Calculated properties

LDA run on rock-salt ZrC (space group Fm-3m) finished: near-Fermi-level density of states (DOS, window half-width ≈ 0.4 eV) = 0.160 states/eV per atom
vdW-DF-cx run on Hf3Zr2Sn (space group Pmm2), Na atom occupying a Zr lattice site (site 3 of 3), substitution level 1/8 finished: near-Fermi-level density of states (DOS, window half-width ≈ 0.4 eV) = 0.937 states/eV per atom
LDA run on WVS4 (space group P-6m2), Br atom occupying a S lattice site (next to 3 V), dopant: Br, 6.25% finished: near-Fermi-level density of states (DOS, window half-width ≈ 0.4 eV) = 0.311 states/eV per atom
GGA-PBE run on RuPd4AlI2 (space group I4/mmm) finished: near-Fermi-level density of states (DOS, window half-width ≈ 0.4 eV) = 0.758 states/eV per atom
r2SCAN+SOC run on Pt5HgP (space group P4/mmm), Au atom occupying a Pt lattice site (12-fold site), substitution level 1/20 finished: near-Fermi-level density of states (DOS, window half-width ≈ 0.4 eV) = 0.389 states/eV per atom
LDA run on HfTi3N4 (space group C2/m), O atom occupying a N lattice site (next to 2 Hf and 4 Ti), dopant: O, 12.5% finished: near-Fermi-level density of states (DOS, window half-width ≈ 0.4 eV) = 0.376 states/eV per atom
GGA-PBEsol run on AuSb2 (space group Pa-3), Si atom occupying a Sb lattice site, substitution level 1/16 finished: near-Fermi-level density of states (DOS, window half-width ≈ 0.4 eV) = 0.403 states/eV per atom
GGA-PBEsol run on Hf2Zr2CN3 (space group R3m), Sc atom occupying a Zr lattice site (next to 3 C and 3 N), substitution level 1/8 finished: near-Fermi-level density of states (DOS, window half-width ≈ 0.4 eV) = 0.272 states/eV per atom
r2SCAN+rVV10 run on Sn3Si5 (space group R3m) finished: near-Fermi-level density of states (DOS, window half-width ≈ 0.4 eV) = 0.038 states/eV per atom
GFN1-xTB (tight binding) run on Si7Ge (space group R3) finished: near-Fermi-level density of states (DOS, window half-width ≈ 0.4 eV) = 0.213 states/eV per atom
r2SCAN+rVV10 run on Li3Al2 (space group R-3m), Sn substituting for Al, under +1% of biaxial strain in the (0001) plane ({111} on the underlying cubic axes), 1 in 14 finished: near-Fermi-level density of states (DOS, window half-width ≈ 0.4 eV) = 0.163 states/eV per atom
LDA run on TaSnSe4 (space group P-3m1) finished: near-Fermi-level density of states (DOS, window half-width ≈ 0.4 eV) = 0.327 states/eV per atom
revPBE run on bcc Fe finished: near-Fermi-level density of states (DOS, window half-width ≈ 0.4 eV) = 0.903 states/eV per atom, spin polarization near EF = 37.41 %, maximum site-projected spin moment = 2.169 Bohr magnetons [lab value: ordered moment 2.2 μB (for Fe, neutron scattering)]
GGA-PBEsol run on Pt (space group Fm-3m), neutral H interstitial, 27-atom cell finished: near-Fermi-level density of states (DOS, window half-width ≈ 0.4 eV) = 1.440 states/eV per atom
GGA-PBEsol run on TiTa2NbAl12 (space group Pmmm), neutral Al antisite on the Ta site, 32-atom supercell finished: near-Fermi-level density of states (DOS, window half-width ≈ 0.4 eV) = 0.301 states/eV per atom
LDA run on CoSi2 (space group R-3m), Pt atom occupying a Co lattice site, -1% (111) epitaxial strain, dopant fraction 1/8 finished: near-Fermi-level density of states (DOS, window half-width ≈ 0.4 eV) = 0.314 states/eV per atom